Q: What does DFT (PBEsol) give for the Fe-Co-Pt-Ni compound Fe3CoPtNi7 in Pmmm?
A: The net spin moment is 1.26 μB/atom.

Q: What does optPBE-vdW give for NbV4Co in F-43m?
A: The volume per atom is 14.2 Å³ per atom.

Q: What does vdW-DF3-opt2 give for the Ni-Ag-Cu-Sn compound Ni3AgCu2Sn2 in R3m?
A: The density of states within about 0.2 eV of the Fermi energy is 0.470 states/eV per atom.

Task: estimate the DFT (PBEsol) result for LiAg2 in Fd-3m.
Answer: D_calc 6.595 g/cm^3, mean NN distance 2.862 Å, unit cell dimension a 7.655 Å and mean Ag-site bond distance (CN = 6) 2.706 Å

Q: What does PET-OMat-S (machine-learned potential) give for Ge5 S2 Se2 Te1 in C2/m?
A: The formation enthalpy is -0.15 eV atom⁻¹.

Q: What does revTPSS give for Heusler Co2FeGe in Fm-3m?
A: The volume per atom is 11.4 Å³ per atom.

Task: estimate the r2SCAN meta-GGA result for Mg3 O8 Si2 Sn1 in C2/m.
Answer: CBM effective mass 2.16 mₑ

Task: estimate the MACE-MPA-0 (machine-learned potential) result for the Mg-Gd-Ni compound Mg2GdNi9 in R-3m.
Answer: volume per atom 13.4 Å³ per atom

Q: What does TM give for ReO3 in P6/mmm?
A: The volume per atom is 10.5 Å³ per atom.
Measurements on ReO3 (Pm-3m) find a volume of 13.02 Å³/atom (diffraction).

Task: estimate the GW (G0W0@r2SCAN) result for RbPbRhF6 (rubidium lead rhodium fluoride) in F-43m (fixed RbBaRhF6 cell).
Answer: calculated smallest direct gap 3.970 eV

Q: What does DFT (PBEsol) give for TaPt6Ga in Cmmm?
A: The formation enthalpy is -0.60 eV atom⁻¹.

Task: estimate the HSE06 hybrid DFT result for the Ru-In compound RuIn3 in P42/mnm (+3% biaxial (110) strain at constant perpendicular cell length) (remark: doubtful: two programs disagree under PBEsol).
Answer: E_strain 23.96 meV/atom

Q: What does PET-OMat-S (machine-learned potential) give for the Fe-Co-Cu-Au compound Fe2Co2Cu5Au3 in Cm?
A: The formation enthalpy is 0.11 eV atom⁻¹.

Task: estimate the TASK result for germanium(IV) iodide in I-42m (under 6 GPa pressure).
Answer: harmonic mean of the directional hole effective masses 0.466 mₑ

Task: estimate the PBEsol+U result for V2MoO8 (vanadium molybdenum oxide) in Cmm2.
Answer: volume per atom 12.9 Å³ per atom
Experiment gives it a volume of 13.18 Å³/atom (diffraction).

Q: What does r2SCAN+D3(BJ)-ATM+SOC give for C4H12Br6O4Ta2 in P-1 (under 1.5 GPa pressure) (remark: doubtful)?
A: The harmonic mean of the directional hole effective masses is 3.766 mₑ.

Task: estimate the DFT (PBEsol) result for KTmSe2 (potassium thulium selenide) in R-3m.
Answer: volume per atom 27.9 Å³ per atom

Q: What does DFT-LDA give for gray selenium (remark: doubtful: it relaxed to a cell whose proportions differ from the given one's by over 8%)?
A: The lowest optical phonon frequency at Γ (imaginary shown as negative) is 134.8 1/cm.

Q: What does r2SCAN meta-GGA give for the Ta-Cr compound Ta2Cr in I4/mmm (+1% [110] uniaxial strain)?
A: The density of states within about 0.2 eV of the Fermi energy is 1.099 states/eV per atom, the mean Fermi velocity ⟨v_F⟩ is 3.864 10⁵ m/s, the E_strain is 0.410 meV/atom and the uniaxial stress σ (positive in tension) is 0.751 GPa.

Q: What does MACE-MPA-0 (machine-learned potential) give for ordered SnS0.25Te0.75 in R3m?
A: The lowest optical phonon frequency at Γ (imaginary shown as negative) is 36.04 1/cm.

Q: What does optPBE-vdW give for aluminium niobate in P21212 (remark: doubtful)?
A: The CBM effective mass is 1.34 mₑ.

Task: estimate the PBEsol+SOC result for Co5PbGe (cobalt lead germanide) in P4/mmm.
Answer: net spin moment 0.67 μB/atom

Q: What does HSE06 hybrid DFT give for PbGe2Si5 in Pmm2 (+2.4% uniaxial strain along [001])?
A: The calculated smallest direct gap is 0.789 eV.

Task: estimate the HISS result for TiCu2Al in P4/mmm.
Answer: volume per atom 13.8 Å³ per atom
In experiments on TiCu2Al (Fm-3m), the volume is 13.66 Å³/atom (diffraction).